Simulation summary

Crystal, Space group, Case, experiment, Theory, Remark, Highest-frequency Γ mode without LO–TO splitting [cm⁻¹]
MgSnO3, R-3, on the lattice of MgTiO3, -, PBE, without LO-TO splitting, 693
Ge3Si, P-4m2, "+2% [001] uniaxial strain, lateral dimensions fixed", -, PBEsol, without LO-TO splitting, 388
CuPt-ordered InGaP2, R3m, -, "InGaP2 (alloy, F-43m): highest zone-centre phonon = 372 cm⁻¹ (infrared transmission)", PBE, without LO-TO splitting, 338
Pb2SSe, P3m1, -, -, PBE, without LO-TO splitting, 147
LaAlInN3, P3m1, -, -, PBEsol, without LO-TO splitting, 575
Co3NiAl2, Amm2, -, -, SevenNet-l3i5 (machine-learned potential), without LO-TO splitting, 367
KLiNb2O6, R32, -, -, MACE-MPA-0 (machine-learned potential), without LO-TO splitting, 865
Cd2ZnTe3, Imm2, "under biaxial strain of -3% in the (010) plane, other dimensions fixed", -, PET-MAD-S 1.6 (machine-learned potential), without LO-TO splitting, 192
HfSnO4, P21/m, -, -, PBE, without LO-TO splitting, 664
HfTiO4, I-4m2, "+2% uniaxial strain along [001], other dimensions held", -, PBEsol, without LO-TO splitting, 670
MgZnSn2O6, R3, -, -, SevenNet-l3i5 (machine-learned potential), without LO-TO splitting, 597
SrHfSb2Te2, P4mm, -2.25% biaxial strain parallel to (100), -, PBEsol, without LO-TO splitting, 162
ZrVTe8, P422, -, -, PET-OMat-S (machine-learned potential), without LO-TO splitting, 228
TaNb3Sb4, Pmm2, -, -, r2SCAN, without LO-TO splitting, 233
InTe (indium(II) telluride), P63/mmc, +1.5% [11-20] uniaxial strain, -, LDA, without LO-TO splitting, 214
hexagonal close-packed zirconium, -, +1.12% shear deformation between [0001] and [1-100], -, EAM (force field), without LO-TO splitting, 169
Al6PN5, P31m, -, -, PET-OMAD-S (machine-learned potential), without LO-TO splitting, 719
WS3, Pm-3m, +2.4% biaxial strain in the (111) plane, -, optB88-vdW, without LO-TO splitting, 346
CdTe (cadmium(II) telluride), -, -, highest zone-centre phonon = 141 cm⁻¹ (Raman scattering), PBE+D3(BJ), without LO-TO splitting, 147
wurtzite SiGe, P63mc, -3% [11-20] uniaxial strain, "Si0.5Ge0.5 (diamond-type random alloy, Fd-3m): highest zone-centre phonon = 490 cm⁻¹ (film, 300 K, Raman scattering)", PET-OMAD-S (machine-learned potential), without LO-TO splitting, 408
Ga3Al, I4/mmm, at 8 GPa, -, LDA, without LO-TO splitting, 246
MgZnSi4O10, Amm2, -, -, PBE, without LO-TO splitting, 878
RuCoPtSi6, I4mm, -, -, MACE-MPA-0 (machine-learned potential), without LO-TO splitting, 341
TiN, Fm-3m, on the lattice of HfN, -, PET-OMat-S (machine-learned potential), without LO-TO splitting, 305
L10 NiFe, -, -, -, PET-OMat-S (machine-learned potential), without LO-TO splitting, 283
wurtzite ZnS, P63mc, +2.4% uniaxial strain along [11-20], "unstrained ZnS (F-43m): highest zone-centre phonon = 278 cm⁻¹ (at 16 K, by Raman scattering)", LDA, without LO-TO splitting, 364
hexagonal diamond Si, P63/mmc, +1.6% uniaxial strain along [0001], "unstrained Si (4-layer polytype, P63/mmc): highest zone-centre phonon = 516 cm⁻¹ (powder, Raman at room temperature)", modified Tersoff (force field), without LO-TO splitting, 613
AuCu3-type ThSn3, Pm-3m, -, -, r2SCAN, without LO-TO splitting, 133
Na3Bi (trisodium bismuthide), Fm-3m, -, -, MACE-MPA-0 (machine-learned potential), without LO-TO splitting, 152
BiTaTe4, P-6m2, -, -, rev-vdW-DF2, without LO-TO splitting, 187
InBNP, P3m1, -, -, PBE+D3(BJ), without LO-TO splitting, 788
YTaO4, Cmmm, -, "YTaO4 (C2/c): highest zone-centre phonon = 825 cm⁻¹ (powder, Raman at room temperature)", SevenNet-l3i5 (machine-learned potential), without LO-TO splitting, 778